DFT results

We ran r²SCAN on orthorhombic Sc<sub>2</sub>ZrN (Immm) and found that its cell volume per atom is 18.3 A^3/atom.

When orthorhombic InGa<sub>2</sub>AlP<sub>2</sub>N<sub>2</sub> (Pmm2) is calculated with PET-OMAD-S (machine-learned potential), the cell volume per atom is 16.3 A^3/atom.

When monoclinic aluminum niobate (P2/c) is calculated with r²SCAN, the cell volume per atom is 10.0 A^3/atom.

We ran MACE-MPA-0 (machine-learned potential) on tetragonal Zr<sub>4</sub>PtCu (P4/mmm) and found that its cell volume per atom is 19.8 A^3/atom.

When tetragonal MoPt<sub>3</sub> (P4/mmm) is calculated with r²SCAN, the cell volume per atom is 15.3 A^3/atom.

When tetragonal LiCuHgSiS<sub>4</sub> (I-4) is calculated with HISS, the cell volume per atom is 19.7 A^3/atom.

When hexagonal Ni<sub>3</sub>In<sub>2</sub>Sb (P6/mmm) is calculated with r2SCAN+SOC, the cell volume per atom is 17.0 A^3/atom.

When trigonal boron monosulfide (P-3m1) is calculated with r2SCAN+D3(BJ), the cell volume per atom is 13.8 A^3/atom.

When Cd6Te5Se (Cm) (+1.5% biaxial strain in the (010) plane) is calculated with HSE06, the cell volume per atom is 34.8 A^3/atom.

When TaNi4Ga (F-43m) is calculated with PBEsol, the cell volume per atom is 12.0 A^3/atom.

We ran r²SCAN on tetragonal Ca<sub>2</sub>MoInN (P4/mmm) and found that its cell volume per atom is 20.3 A^3/atom.

When tetragonal Ta<sub>3</sub>W<sub>2</sub>Cu (P4/mmm) is calculated with PET-MAD-S 1.6 (machine-learned potential), the cell volume per atom is 16.2 A^3/atom.

As measured, unstrained Ru (P63/mmc) has a volume of 13.57 Å³/atom (diffraction). We ran PET-MAD-S 1.6 (machine-learned potential) on ruthenium (uniaxial [1-100] strain of +1%) and found that its cell volume per atom is 13.6 A^3/atom.

We ran r²SCAN on cubic ZrRuPdGa (F-43m) and found that its cell volume per atom is 15.9 A^3/atom.

We ran SevenNet-0 (machine-learned potential) on SrCu4In (F-43m) and found that its cell volume per atom is 17.0 A^3/atom.

Experimentally, NbAu2 (P6/mmm) at ambient pressure has a volume of 16.69 Å³/atom (diffraction). We ran r²SCAN on hexagonal NbAu<sub>2</sub> (P6/mmm) (external pressure of 12 GPa) and found that its cell volume per atom is 16.3 A^3/atom.